Simulation summary

GeSiO₄ (#65), -1.2% uniaxial strain along [100] | DFT (r2SCAN) | calculated lowest direct band-gap energy E_dir: 4.121 eV
RbPbI₂Br (#47), at 6 GPa | DFT (r2SCAN) | calculated lowest direct band-gap energy E_dir: 2.174 eV
YSc₂GaN₄ (#119) | DFT (PBE) | density: 5.213 g/cm3 | mean distance to the closest neighbouring atom: 2.248 Å | lattice parameter a: 4.616 Å | lattice parameter c: 9.106 Å | mean distance between the gallium site and the 6 closest atoms: 2.303 Å
HfSiO₄ (#65) | PBEsol+U | volume per atom: 10.2 A^3/atom [lab value: HfSiO4 (I41/amd): volume 10.73 Å³/atom (diffraction)]
B2NP (Pmm2) | GFN1-xTB (tight binding) (remark: doubtful) | volume per atom: 11.8 A^3/atom
Pb₂SnHfO₆ (#160) | DFT (PBE) | conduction-band effective mass: 0.35 m₀
antifluorite Na₂Se | hybrid DFT (HSE06) | calculated lowest direct band-gap energy E_dir: 3.199 eV
MnFe₂PtGe₂ (#156) | MACE-MPA-0 (machine-learned potential) | heat of formation: -0.16 eV per atom
HfZrN₂ (#187), +0.75% biaxial strain in the (10-10) plane | PET-OMat-S (machine-learned potential) | volume per atom: 12.1 A^3/atom
SnWO₅ (#8), -0.75% biaxial strain in the (001) plane | DFT (PBEsol) | calculated energy band gap: 2.05 eV
GaAl₄P₅ (#160) | GFN1-xTB (tight binding) (remark: without LO-TO splitting) | highest optical phonon frequency at Γ: 414 cm⁻¹
GaAl₄Sb₅ (#160) | PET-OMat-S+D3(BJ) (machine-learned potential) | heat of formation: -0.06 eV per atom
Li₂NiCuO₄ (#10) | PBE+U | DOS within ~0.2 eV of E_F: 0.141 states/eV per atom
BaFe₂P₂I₂ (#71), +1% uniaxial strain along [100] | DFT (PBEsol) | calculated energy band gap: 0.00 eV
YMn₃Hf₃Ge₆ (#183) | PET-OMat-S (machine-learned potential) | second-order elastic constant C44: 66.73 GPa | Poisson's ratio from the Hill-averaged bulk and shear moduli: 0.267 | longitudinal sound velocity v_l (polycrystalline): 4.466 km s⁻¹ | transverse wave speed c_T in a polycrystalline solid: 2.518 km s⁻¹ | Debye characteristic temperature from elastic data: 319.2 K
rock salt NbC | DFT (PBEsol) | bulk modulus B_0: 322 GPa [lab value: bulk modulus 311 GPa (NaCl type)]